Calculated properties

Calculations on TiPtSn in F-43m, no. 216 (in the TiPtGe lattice) with GW (G0W0@PBE) yield a theoretical Eg^dir of 2.201 eV.

Calculations on YScInN₃ in P3m1, no. 156 with PET-MAD-S 1.6 (machine-learned potential) yield a heat of formation of -1.37 eV per atom.

Calculations on half-Heusler ScPdSb with PET-OMAD-S (machine-learned potential) yield a polycrystalline longitudinal sound velocity of 4.687 km s⁻¹, a polycrystalline shear wave velocity of 2.462 km s⁻¹ and an elastic-constant Debye temperature TD of 298.2 K.

With PBE, we obtain for Cs₂TiCl₆ in Fm-3m, no. 225 ((001) plane strained biaxially by +1.6%) an E_strain of 0.700 meV per atom and an average in-plane stress (tensile positive) of 0.203 GPa.

Calculations on fluorite-type PbF₂ (10 GPa) with PET-OMAD-S (machine-learned potential) yield a polycrystalline longitudinal sound velocity of 4.078 km s⁻¹, a polycrystalline shear wave velocity of 1.520 km s⁻¹ and an elastic-constant Debye temperature TD of 206.5 K. When PbF2 (cubic, Fm-3m) at ambient pressure is measured, the Debye temperature is 225 K (single crystal). When PbF2 (fluorite, Fm-3m) at ambient pressure is measured, the longitudinal speed of sound is 3.431 km/s (300 K, Hill average of single-crystal elastic constants, ultrasonic pulse) and the transverse speed of sound is 1.7 km/s (298 K, Hill average of single-crystal elastic constants, resonance).

With r2SCAN, we obtain for layered LiCoO₂ in R-3m, no. 166 ((10-10) plane strained biaxially by -3%) an electron effective mass m* of 1.70 m₀.

Calculations on InBP₂ in R-3m, no. 166 with PBE yield a density of electronic states g(E) within roughly 0.2 eV on either side of the Fermi level of 0.370 states/eV per atom and a mean carrier speed at the Fermi energy of 9.203 10⁵ m/s.

Calculations on Ta₂Si in I4/mcm, no. 140 with r2SCAN yield a phonon-limited basal-plane resistivity at 300 K of 42.12 uOhm cm, a c-axis electron-phonon resistivity at 300 K of 26.49 uOhm cm, a λe-ph of 0.392 and a conduction-electron mean free path at 300 K of 5.273 nm. When it is measured, the resistivity is 124 μΩ cm (293 K) and the resistivity is 124 μΩ cm (C16).

Calculations on kotulskite (PdTe) ((0001) plane strained biaxially by +1.5%) with WC yield a density of electronic states g(E) within roughly 0.2 eV on either side of the Fermi level of 0.522 states/eV per atom and a mean carrier speed at the Fermi energy of 5.825 10⁵ m/s.

With LDA, we obtain for cubic SnTe a volume of 30.0 A^3/atom. Experiment gives it a volume of 31.55 Å³/atom (diffraction).

With r2SCAN, we obtain for breithauptite (NiSb) in P63/mmc a density of electronic states g(E) within roughly 0.2 eV on either side of the Fermi level of 0.465 states/eV per atom and a mean carrier speed at the Fermi energy of 7.029 10⁵ m/s.

With PBE, we obtain for ZrTiN₂ in P-6m2, no. 187 (remark: doubtful: it includes the strain energy of another functional's geometry) a heat of formation of -1.65 eV per atom.

With PET-MAD-S 1.6 (machine-learned potential), we obtain for Mo₂SbP in P-6m2, no. 187 a lowest ω_opt(Γ) (< 0 if imaginary) of 163.9 cm-1.

Calculations on CrB-type NiB (3 GPa) with PBEsol yield a density of electronic states g(E) within roughly 0.2 eV on either side of the Fermi level of 0.279 states/eV per atom, a mean carrier speed at the Fermi energy of 4.835 10⁵ m/s, an unscreened plasma energy averaged over polarisation directions of 4.943 eV and an orientation-averaged ρλ product of 11.02 10⁻¹⁶ Ω m².

Calculations on WNbC₂ in P-6m2, no. 187 (in the TaNbC₂ lattice) with r2SCAN yield an intrinsic resistivity at 300 K of 37.1 uOhm cm.

With PBEsol, we obtain for GaInBP₃ in P3m1, no. 156 (remark: without LO-TO splitting) a highest optical phonon frequency at Γ of 719 cm-1.

Calculations on Li3Sb in Fm-3m with PBE yield a theoretical Eg^dir of 2.468 eV. Experiment gives Li3Sb (Fm-3m) a smallest direct gap of 3.1 eV (film, optical).

With PBE, we obtain for HfSiC2 in P3m1 a C13 of 120.8 GPa, a C33 of 238.1 GPa, a C44 of 46.56 GPa, a Poisson's ratio (Voigt–Reuss–Hill average) of 0.325, a polycrystalline longitudinal sound velocity of 5.864 km s⁻¹ and a polycrystalline shear wave velocity of 2.988 km s⁻¹.

With r2SCAN, we obtain for cubic Laves phase SrPd₂ in Fd-3m, no. 227 a theoretical E_gap of 0.00 eV.

With vdW-DF-C09, we obtain for SrAl₂Si₂ in P-3m1, no. 164 a volume of 22.4 A^3/atom.

Calculations on Zr₂HfN₃ in P-3m1, no. 164 (in the Zr₂TiN₃ lattice) with WC yield a density of electronic states g(E) within roughly 0.2 eV on either side of the Fermi level of 0.279 states/eV per atom.

Calculations on zinc-blende CdS in F-43m, no. 216 ((110) plane strained biaxially by +0.75%) with PBEsol yield a bulk elastic modulus of 60 GPa. In experiments on unstrained CdS (P63mc), the bulk modulus is 59 GPa.

With PBEsol, we obtain for body-centered cubic V an intrinsic resistivity at 300 K of 25.4 uOhm cm. In the lab, it shows a resistivity of 20 μΩ cm (bcc, 300 K).

Calculations on antifluorite Li2Se in Fm-3m (-0.8% uniaxial strain along [001]) with PET-OMAD-S (machine-learned potential) yield a volume of 17.5 A^3/atom. When unstrained Li2Se (Fm-3m) is measured, the volume is 18.05 Å³/atom (diffraction).

Calculations on marcasite-type RuTe₂ in Pnnm, no. 58 with PBEsol yield an elastic-constant Debye temperature TD of 339.0 K.

Calculations on CdHgZnTe3 in P3m1 with PET-OMAD-S (machine-learned potential) yield an arithmetic mean of the Voigt and Reuss shear moduli of 15.18 GPa, a Young's modulus (Voigt–Reuss–Hill average) of 40.72 GPa, a C11 of 65.72 GPa, a C12 of 32.41 GPa, a C13 of 28.17 GPa and a C33 of 76.81 GPa.

Calculations on GaAl₂P₃ in I-4m2, no. 119 with WC yield a theoretical E_gap of 1.46 eV.

Calculations on wurtzite AlN in P6₃mc, no. 186 with PBEsol (remark: without LO-TO splitting) yield a highest optical phonon frequency at Γ of 714 cm-1. In experiments on AlN (F-43m), the highest zone-centre phonon is 646 cm⁻¹ (film, infrared spectroscopic ellipsometry).

With LDA, we obtain for Li₂RhIn in F-43m, no. 216 a density of electronic states g(E) within roughly 0.2 eV on either side of the Fermi level of 0.341 states/eV per atom and a mean carrier speed at the Fermi energy of 7.727 10⁵ m/s.

Calculations on wurtzite InN in P6₃mc, no. 186 (+1.2% axial strain in the [11-20] direction) with PBEsol yield a bulk elastic modulus of 133 GPa. As measured, unstrained InN (wurtzite, P63mc) has a bulk modulus of 126 GPa.

Calculations on LaAl in Cmcm with PBEsol yield a density of 4.890 g/cc, an average nearest-neighbour interatomic distance of 2.939 Å, a lattice parameter along the a axis of 4.493 Å, a lattice constant b of 11.67 Å, a unit-cell parameter c of 4.297 Å and an average distance from the Al site to its 2 nearest neighbors of 2.624 Å.

Calculations on B₂NAs in P-4m2, no. 115 ((100) plane strained biaxially by +2%) with PBE yield a volume of 10.0 A^3/atom.